Calculated properties

| Formula | Symmetry | Method | Site-resolved spin magnetic moment of Mn [μB] | measured |
|---|---|---|---|---|
| orthorhombic bixbyite manganese(III) oxide | - | PBE+U | 3.53 | ordered moment = 3.1 μB (for Mn, 2 K, neutron powder diffraction) |
| yttrium manganite | P6_3cm | HSEsol | 3.20 | ordered moment = 3 μB (hexagonal P6_3cm, for Mn, approximate value, below Neel temperature, neutron diffraction) |
| manganese(II) iodide | P-3m1 | r2SCAN+U+rVV10 | 4.63 | ordered moment = 4.6 μB (hexagonal, for Mn, neutron diffraction) |
| hexagonal MnPtGa | P63/mmc | r2SCAN+D4 | 4.01 | - |
| NbMn2 Laves phase | - | DFT-PBEsol | 0.00 | - |
| BaMn2P2 | I4/mmm | vdW-DF3-opt2 | 1.43 | ordered moment = 4.2 μB (ThCr2Si2-type tetragonal, powder, for Mn, neutron diffraction) |
| orthopyroxene-type manganese metagermanate | - | DFT (LDA) | 3.88 | ordered moment = 4.27 μB (orthopyroxene (enstatite type), for Mn, 1.1 K, second Mn sublattice, neutron diffraction) |
| full-Heusler Ru2MnGe | - | DFT-r2SCAN | 3.38 | ordered moment = 3.8 μB (for Mn, neutron diffraction) |